First-principles data

* RhCo3 (space group Cmmm, No. 65), under biaxial strain of -0.8% in the (010) plane: DFT-PBE volume 11.8 Å³ per atom
* PdWS2Se2 (space group P2/m, No. 10): DFT (LDA) volume 18.7 Å³ per atom
* ZrBr (space group R-3m, No. 166): optB88-vdW volume 25.4 Å³ per atom [measured: volume 24.86 Å³/atom (diffraction)]
* Sn2GeSiO8 (space group P2/m, No. 10), under biaxial strain of +1.5% in the (001) plane: MACE-MPA-0 (machine-learned potential) volume 10.8 Å³ per atom
* sphalerite-type CdSe, under biaxial strain of +1.5% in the (111) plane: Stillinger-Weber (force field) volume 28.3 Å³ per atom [measured: unstrained CdSe (P63mc): volume 28.05 Å³/atom (diffraction)]
* Cu2InAlO4 (space group C2/m, No. 12): MACE-MPA-0 (machine-learned potential) volume 12.3 Å³ per atom
* Ge3Si3N8 (space group R3), -1.2% biaxial strain in the (0001) plane: PET-OMAD-S (machine-learned potential) volume 10.3 Å³ per atom
* TiV2W3N6 (space group Imm2, No. 44), -1.5% uniaxial strain parallel to [001]: DFT (r2SCAN) volume 9.5 Å³ per atom
* Ba2Si (space group Fm-3m, No. 225): DFT-PBE volume 42.8 Å³ per atom
* AlBN2 (space group P-6m2, No. 187): DFT (LDA) volume 11.9 Å³ per atom
* Mg5HgSe5Te (space group P3m1, No. 156): PET-OMat-S (machine-learned potential) volume 28.8 Å³ per atom
* 1T-PtSe2 (space group P-3m1): PBE+D3(BJ) volume 19.8 Å³ per atom [measured: volume 20.18 Å³/atom (diffraction)]
* Pd3Au3Sn2 (space group R-3m, No. 166): PET-OMat-S (machine-learned potential) volume 18.1 Å³ per atom
* demicheleite-(Cl) (BiSCl), pressurized to 6 GPa: r²SCAN+D3(BJ) volume 22.4 Å³ per atom [measured: BiSCl (Pnma) at ambient pressure: volume 25.79 Å³/atom (diffraction)]
* K3Sb (space group P63/mmc), +1% biaxial strain in the (0001) plane: DFT-PBEsol volume 42.7 Å³ per atom [measured: unstrained K3Sb (P63/mmc): volume 42.02 Å³/atom (diffraction)]
* IrCu (space group R-3m): DFT-PBEsol volume 12.9 Å³ per atom